Simulation summary

ScGaP2O8 [P-4], +2% biaxial strain parallel to (001) | r2SCAN | E_strain 1.036 meV atom⁻¹ | avg. in-plane stress (+ = tension) 0.494 GPa
scandium aluminum nitride (Sc2AlN3) [P4/mmm] | PBEsol | lattice parameter a 3.088 Å | lattice parameter c 13.02 Å | density 4.253 g/cc | average nearest-neighbor distance 2.121 Å
K2GaBO4 [F-43m], at p = 2.5 GPa | PET-OMAD-S (machine-learned potential) (remark: without LO-TO splitting) | highest optical phonon frequency at Γ 1044 1/cm
tungsten tin sulfide (WSnS4) [P-6m2] | SevenNet-l3i5+D3(BJ) (machine-learned potential) (remark: without LO-TO splitting) | highest optical phonon frequency at Γ 412 1/cm
ordered ZnSe0.5Te0.5 [P-4m2], +0.5% biaxial strain parallel to (100) | PET-MAD-S 1.6 (machine-learned potential) | E_strain 0.400 meV atom⁻¹ | avg. in-plane stress (+ = tension) 0.509 GPa
niobium tungsten molybdenum sulfide (NbWMo2S8) [Pmm2], strained +4.5% in shear between [100] and [001] | r2SCAN+D3(BJ) | D(E) averaged from about 0.4 eV below to about 0.4 eV above E_F 0.271 states/eV per atom | E_strain 9.294 meV atom⁻¹ | σ_shear 3.693 GPa
Ge2Sc2Te5 [P3m1] | LDA | D(E) averaged from about 0.4 eV below to about 0.4 eV above E_F 0.229 states/eV per atom
Bi2RuFeO6 [R3] | r2SCAN | D(E) averaged from about 0.2 eV below to about 0.2 eV above E_F 0.499 states/eV per atom | spin polarization near the Fermi level 59.99 % | maximum local spin moment 3.965 μ_B
Cs3ZnBr5 [I4/mcm], -3% biaxial strain in the (001) plane | PBEsol | electron effective mass m* 0.37 m0
ordered CuIn0.5Al0.5S2 [I-4], +2% (001) biaxial strain, out-of-plane dimension fixed | PBE | theoretical E_g (direct) 0.542 eV
intermetallic Mn3Ga [Pm-3n], ε_[111] = +0.5%, uniaxial | PBEsol | average volume per atom 11.3 Å3/atom
titanium(IV) oxide [P42/nmc], lattice fixed to that of HfO2 | PBE0 | theoretical E_g (direct) 4.308 eV; vs experiment: unstrained TiO2 (anatase, I41/amd): smallest direct gap 3.98 eV (experiment quoted from earlier work)
intermetallic La2Al3Sn [Pmm2] | PBEsol | lowest zone-center optical phonon frequency (negative if imaginary) 61.91 1/cm
vanadium chromium oxide (V3CrO8) [Cmmm], +1.5% biaxial strain parallel to (001) | PBEsol | average volume per atom 9.7 Å3/atom
Zr2S3Se, sheet, -0.8% biaxial strain in its plane | HSE06 | theoretical E_g (direct) 1.839 eV
ordered Sn0.5Ge0.5O [P4/nmm], +3% biaxial strain parallel to (001) | rev-vdW-DF2 (remark: without LO-TO splitting) | highest optical phonon frequency at Γ 493 1/cm